Calculated properties

Experiment gives InSb (F-43m) a volume of 34.12 Å³/atom (diffraction). With MACE-MPA-0 (machine-learned potential), we obtain for zinc-blende indium monoantimonide (space group #216) a V/N of 36.1 A^3/atom.

In the lab, undoped LaVO4 (monoclinic monazite, P21/c) shows a band gap of 3.5 eV (powder). With DD-r2SCANH, we obtain for the point defect Fe_V in t-lanthanum orthovanadate (1/6 substitution) a calculated widest band gap in the vicinity of the Fermi level of 3.315 eV, a calculated electronic gap between occupied and empty levels of 3.315 eV, a net spin magnetisation per cell of 3 Bohr magnetons and a maximum atom-resolved spin moment of 2.522 Bohr magnetons.

With HISS, we obtain for hexagonal NiSn (space group #191) a calculated band gap E_g of 0.00 eV.

With r2SCAN meta-GGA, we obtain for the point defect Te_P in hexagonal V5P3 (space group #193) (1/12 substitution) an electronic DOS in a window of about ±0.4 eV centered on the Fermi energy of 0.852 states/eV per atom.